Computed values

crystal, space group, system, functional, remark, result, expt.
Cu3VS3Se, #160, -, hybrid DFT (HSE06), without LO-TO splitting, highest zone-center phonon 458 cm-1, -
Ti2PtPdGa2, #187, at 4 GPa, hybrid DFT (HSE06), -, calculated band gap 0.00 eV, -
LaCdZnAl2, I-4m2, -, hybrid DFT (HSE06), without LO-TO splitting, highest zone-center phonon 376 cm-1, -
Ca2Sc2O5, #12, -, DFT (PBEsol), -, electron effective mass 0.85 m_e, -
Rh2Sb, #225, -, DFT (r2SCAN), -, volume 17.9 Å³/atom, Rh2Sb (Pnma): volume 15.89 Å³/atom (diffraction)
LaScSe3, Pnma, -, mBEEF, -, electron effective mass 1.01 m_e, -
Hf4GaP, #97, -, DFT (r2SCAN), -, "density of states within about 0.2 eV of the Fermi level 0.353 states/eV per atom; Drude plasma energy (mean over directions) 3.293 eV; Drude plasma energy (in the basal plane) 2.752 eV; Drude plasma energy (along c) 4.170 eV; resistivity times mean free path, ρλ (mean over directions) 20.54 10⁻¹⁶ Ω m²; resistivity times mean free path, ρλ (in the basal plane) 28.53 10⁻¹⁶ Ω m²", -
BaCa2I5Br, Cm, -, DFT (r2SCAN), -, mean distance from Br to its 3 nearest neighbours 3.020 Å; mean distance from I to its 3 nearest neighbours 3.249 Å, -
LiLuPtSn, #216, -, r2SCAN+rVV10, doubtful, electron effective mass 1.06 m_e, -
In2B3P2Sb3, #44, -, DFT (r2SCAN), doubtful, density of states within about 0.2 eV of the Fermi level 0.152 states/eV per atom, -
LiCdPSe4, #82, -, optB88-vdW, -, bulk modulus 24 GPa, -
Ag2CdSiSSe3, #8, -, r2SCANh, -, calculated band gap 1.50 eV, -
strontium orthogermanate, #139, -, PET-MAD-S 1.6 (machine-learned potential), -, volume 13.0 Å³/atom, -
Ag5Y, P4/mmm, -, DFT (r2SCAN), -, density 8.930 g/cm³; mean distance to the nearest neighbour 2.907 Å; lattice constant a 3.507 Å; lattice constant c 9.498 Å; mean distance from the Ag site to its first shell of neighbours 3.011 Å, -
AgAl4, P-6m2, -, MACE-MPA-0 (machine-learned potential), -, volume 16.7 Å³/atom, -
chalcopyrite silver gallium ditelluride, -, -, rev-vdW-DF2, doubtful: the gap is so narrow that the bands may be crossed or inverted, calculated smallest direct gap 0.015 eV, band gap 1.32 eV
SrCu3Zn2, P6/mmm, -, PBEsol+SOC, -, calculated band gap 0.00 eV, -
Sr2In, #139, -, DFT (PBEsol), -, elastic Debye temperature 171.7 K, -
γ-InSe, R3m, -2% biaxial strain in the (0001) plane, rev-vdW-DF2, -, calculated band gap 0.51 eV, "unstrained InSe (γ, R3m): band gap 1.25 eV (single crystal, 298 K, PL peak energy, exfoliated multilayer flake about 20 nm thick, photoluminescence)"
Cs2AsOF5, #107, -, DFT (r2SCAN), -, volume 20.5 Å³/atom, -
ScAsS2, #1, -, DFT (PBEsol), doubtful, static dielectric constant 17.2, -
SrMgZrPt2, #119, on the lattice of SrMgTiPt2, DFT (r2SCAN), -, mean distance to the nearest neighbour 2.766 Å; mean distance from the Zr site to its 4 nearest neighbours 2.654 Å, -
InAl4NAs4, #160, -, DFT (PBEsol), doubtful: the cell is unstable against strain in DFT, elastic constant C11 -330.8 GPa; elastic constant C12 499.3 GPa; elastic constant C13 46.84 GPa; elastic constant C33 157.9 GPa; elastic constant C44 -5.32 GPa, -
BeHgCdTe3, #44, -, DFT (PBEsol), -, formation energy -0.24 eV/atom, -